At the PET-OMat-S (machine-learned potential) level, rhombohedral In2Al2As3Sb in R3m shows a lowest optical phonon at the zone centre (negative if imaginary) of 33.34 cm⁻¹.

At the HSE06+D3 level, ZrSn2S4Se2 in C2/m (+3% biaxial strain in the (001) plane) shows a calculated band gap of 1.01 eV.

At the PBEsol level, BaVS3 in Cmc21 shows a density of states within about 0.2 eV of the Fermi level of 0.587 states/eV per atom, a spin polarisation near the Fermi level of 77.62 % and a largest spin moment on one atom of 0.526 μB.

At the PBEsol level, trigonal NaMgSbCl6 in P312 shows a bulk modulus of 21 GPa.

According to r2SCAN, monoclinic ZnN2 in C2/m (lattice fixed to that of HgN2) (remark: doubtful) has a mean distance from the Zn site to its 10 nearest neighbours of 3.562 Å.

According to SevenNet-l3i5 (machine-learned potential), tetragonal Ni5SnP in P4/mmm has a bulk modulus of 180 GPa.

According to PBEsol, SiGe7 in P-4m2 (at 6 GPa) (remark: doubtful: the gap is so narrow that the bands may be inverted) has a hole mass (harmonic mean over directions) of 0.104 m_e.

According to DD-r²SCANH, monoclinic C10H8I2N2Pt in C2/c (P = 0.5 GPa) has a calculated band gap of 3.42 eV.

According to r2SCAN, rhombohedral MgZnO2 in R-3m has an energy relative to the Pmmn structure of 0.58 meV/atom.

According to PET-OMat-S (machine-learned potential), tetragonal Al2Co5Ni in I4/mmm has a bulk modulus of 171 GPa.

At the HSEsol level, trigonal Hg3Zn3Se5Te in P3m1 shows a calculated band gap of 0.45 eV.

According to MACE-MPA-0 (machine-learned potential), orthorhombic Pb2HgZnSe4 in Pmmm has a volume of 26.4 Å³/atom.

At the r²SCAN+D3(BJ) level, monoclinic InGaAl4Se6 in Cm (shear strain of +1.12% between the [010] and [001] directions) shows a calculated smallest direct gap of 2.064 eV.

At the PBEsol level, monoclinic Ag4SnGeSe2Te4 in Cm shows a volume of 29.4 Å³/atom.

At the r2SCAN level, monoclinic BaAu2Bi2 in P21/m shows a density of states within about 0.2 eV of the Fermi level of 0.317 states/eV per atom.

At the PBEsol level, Mg5S2SeTe2 in Cm shows a mean electron mass of 0.20 m_e.

According to PBEsol+D3, rhombohedral Cd3Zn5Te8 in R3m (remark: doubtful: it includes the strain energy of another functional's geometry) has an energy of formation of -0.17 eV/atom.

At the r²SCAN+rVV10 level, orthorhombic CoInAl2 in Cmcm shows a density of states within about 0.2 eV of the Fermi level of 0.378 states/eV per atom.

According to PBEsol, orthorhombic Zr2Au2Al3Ga in Fmmm has a volume of 17.1 Å³/atom.

According to MEAM (force field), orthorhombic PtNi7 in Cmmm has a shear modulus (Hill average) of 89.27 GPa, a Young's modulus (Hill average) of 232.4 GPa, a Poisson's ratio (Hill average) of 0.302, a longitudinal speed of sound in a polycrystal of 5.351 km/s, a transverse speed of sound in a polycrystal of 2.850 km/s and an elastic Debye temperature of 420.7 K.

According to LDA, hexagonal Be2Hf in P6/mmm (+0.75% axial strain in the [11-20] direction) has a density of states within about 0.2 eV of the Fermi level of 0.561 states/eV per atom and a mean Fermi velocity of 4.704 10⁵ m/s.

In the lab, unstrained ScP (Fm-3m) shows a volume of 18.74 Å³/atom (diffraction). According to PBEsol, hexagonal ScP in P-6m2 (+3% axial strain in the [11-20] direction) has a volume of 19.2 Å³/atom.

At the PET-MAD-S 1.6 (machine-learned potential) level, hexagonal ScPd6Si2 in P-62m (remark: without LO-TO splitting) shows a top optical phonon of 294 cm-1.

According to PBEsol, orthorhombic Au9Zn2Cu in Cmmm has an energy of formation of -0.10 eV/atom.